First-principles data

Q: What does BLYP give for ordered Hf0.5Ti0.5Rh3 (P4/mmm)?
A: The cell volume per atom is 15.5 A^3/atom.

Q: What does hybrid DFT (HSE06) give for AgHg2InTe3Se (Cm)?
A: The cell volume per atom is 33.2 A^3/atom.

Q: What does BEEF-vdW give for NiPS (P3m1)?
A: The cell volume per atom is 15.8 A^3/atom.
When NiPS (P213) is measured, the volume is 14.16 Å³/atom (diffraction).

Q: What does MACE-MPA-0 (machine-learned potential) give for Zn4AlGa3P4O4 (P1)?
A: The cell volume per atom is 15.9 A^3/atom.

Task: estimate the DFT-PBEsol result for YScO3 (Imma) (pressure: 5 GPa).
Answer: cell volume per atom 12.0 A^3/atom

Task: estimate the DFT (r2SCAN) result for YCuTl5 (P4/mmm).
Answer: cell volume per atom 25.2 A^3/atom

Q: What does DFT-PBEsol give for AuIn2 (Fm-3m) ((110) plane strained biaxially by +1%)?
A: The cell volume per atom is 23.6 A^3/atom.
Experiment gives unstrained AuIn2 (Fm-3m) a volume of 22.91 Å³/atom (diffraction).

Q: What does DFT-PBEsol give for Li2SbTe (Amm2)?
A: The cell volume per atom is 24.0 A^3/atom.